rhombohedral CaC2 [No. 166] / DFT-PBEsol / calculated energy gap: 2.5 eV
α-Si3N4, -0.5% biaxial strain in the (10-10) plane / GFN1-xTB (tight binding) / elastic strain energy: 0.596 meV/atom / avg. in-plane stress (+ = tension): -1.728 GPa
tetragonal CdAgSb3 [No. 107] / DFT-PBE (remark: doubtful) / DOS within ~0.2 eV of EF: 0.459 states/eV per atom
NaCl-type LaSb, +1% biaxial strain in the (001) plane / DFT-PBE / elastic strain energy: 2.820 meV/atom / avg. in-plane stress (+ = tension): 1.288 GPa
trigonal ordered Mg0.5Zn0.5O [No. 156], -0.8% biaxial strain in the (0001) plane / MACE-MPA-0 (machine-learned potential) / elastic strain energy: 0.985 meV/atom / avg. in-plane stress (+ = tension): -1.678 GPa
MgZn2Te3 [Imm2] / DFT (LDA) / calculated smallest direct gap: 1.312 eV
orthorhombic NbTa2TiO8 [No. 65] / PET-OMat-S (machine-learned potential) / min. optical phonon freq. at Γ (imag. as negative): 100.5 cm⁻¹
hexagonal SnAg3 [No. 187], at 5 GPa / WC / average volume per atom: 18 Å3/atom; vs experiment: SnAg3 (Pmmn) at ambient pressure: volume 18.49 Å³/atom (diffraction)
orthorhombic InNi2YLu [No. 38], +1% biaxial strain in the (100) plane / MACE-MPA-0 (machine-learned potential) / average volume per atom: 20 Å3/atom
GaAlN2 [P3m1], +1.5% biaxial strain in the (0001) plane / PW91 / average volume per atom: 12 Å3/atom
orthorhombic MoW2O9 [No. 65] / DFT-PBE (remark: doubtful: it includes the strain energy of another functional's geometry) / enthalpy of formation: -2.0 eV atom⁻¹
ZrVSe4 [Pc], +0.8% biaxial strain in the (001) plane / DFT-PBEsol / DOS within ~0.4 eV of EF: 0.380 states/eV per atom / electron spin polarization in an energy window around EF: 72.18 % / max. atomic spin moment ms: 1.258 μB / elastic strain energy: 0.940 meV/atom / avg. in-plane stress (+ = tension): 0.904 GPa